Simulation summary

* copper nickel telluride CuNi2Te4 (Fd-3m, cubic): r²SCAN bulk modulus 75 GPa
* cerium osmium silicide Ce3OsSi (Fmmm, orthorhombic): r²SCAN (remark: the magnetic order is undecided) largest atomic magnetic moment 0.78 Bohr magnetons, saturation magnetization 0.24 T, Fermi-level spin polarization magnitude 44 %, E(lowest non-FM order) − E(FM) 1 meV per magnetic atom
* Ba3Ti3O6(BO3)2 (P31m, trigonal), treated as non-magnetic: r²SCAN mean atomic volume 12.9 Å^3/atom [lab value: Ba3Ti3O6(BO3)2 (P-62m): volume 13.03 Å³/atom (diffraction)]
* VSb4O12 (P1): the RPA on the spins' coupling (on r²SCAN+U's orbitals) (remark: too small to rank the orders) E_AFM − EFM (RPA) 0.0 meV per magnetic atom
* NaIrS2 (R-3m): r²SCAN energy of the chalcopyrite polymorph relative to this structure 282 meV/atom
* wurtzite MgSe (P63mc, hexagonal), (10-10) slab: r²SCAN surface formation energy 0.50 J m⁻²
* B20 MnSi (P213, cubic), (110) slab: r²SCAN surface formation energy 1.83 J m⁻²
* zinc telluride ZnTe: r²SCAN heat of formation -0.57 eV per atom [lab value: formation enthalpy -28.1 kcal/mol, or -0.609 eV/atom (298 K)]
* copper cadmium indium sulfide CuCd2InS4 (I-42m, tetragonal): AFQMC on cohesion (with the RPA's size correction) E_coh (AFQMC) 3.30 eV per atom, relative correlation contribution to the cohesive energy 42 %
* tin vanadium oxide SnVO4 (Cmmm, orthorhombic): PET-OMat corrected by r²SCAN, by classical dynamics at 300 K linear thermal expansivity at room temperature by molecular dynamics using an interatomic potential corrected by density functional theory 7.2 10⁻⁶/K
* Ni7Ge4 (Imm2): PBEsol+DMFT at 600 K with a fixed double counting proportion of states on the magnetic ions at the poorer edge of the DMFT band gap, defined as 0 if the gap is absent or set by a broad band 0.00 %
* Li2IrSn (F-43m): r²SCAN+rVV10 bulk modulus 105 GPa